Calculated properties

AgCa3Sr in Pm-3m by r2SCAN meta-GGA → average volume per atom 41 Å³/atom
B3 beryllium telluride, (111) plane strained biaxially by +1% by GFN1-xTB (tight binding) → average volume per atom 22 Å³/atom
ZnTi4 in I4/mmm by HSE06 hybrid DFT (remark: doubtful: it relaxed to a cell whose proportions differ from the given one's by over 8%) → average volume per atom 17 Å³/atom
BC8 silicon by GGA-PBEsol → average volume per atom 18 Å³/atom; vs observed: volume = 18.26 Å³/atom (diffraction)
Ag4CaBaS4 in C2/m by GGA-PBEsol → average volume per atom 21 Å³/atom
Cu2Co3Fe in P2/m by r2SCAN meta-GGA → average volume per atom 11 Å³/atom
Y3LaSe6 in Fdd2 by r2SCAN meta-GGA → average volume per atom 30 Å³/atom
Si4Ge3C in P-43m by TM → average volume per atom 18 Å³/atom